Computed values

Q: What does DFT-r2SCAN give for ZrTaTc2 (Fm-3m)?
A: The volume is 16.7 Å³/atom.

In the lab, B2O3 (P3121) shows a volume of 9.05 Å³/atom (diffraction).
Task: estimate the DFT-r2SCAN result for B2O3 (#160).
Answer: volume 14.3 Å³/atom